[MACE-MPA-0 (machine-learned potential)] ErAsO4 [I4_1/a] (remark: without LO-TO splitting): highest zone-center phonon frequency = 767 cm⁻¹
[PBEsol] Sr2Ag2CoO2Se2 [I4/mmm]: density = 6.755 g/cm³, mean distance to the nearest neighbour = 2.462 Å, lattice constant a = 3.966 Å, lattice constant c = 20.00 Å, mean distance from the Ag site to its 8 nearest neighbours = 2.778 Å [experiment: a = 4.102, c = 19.427 Å (298 K, powder neutron diffraction)]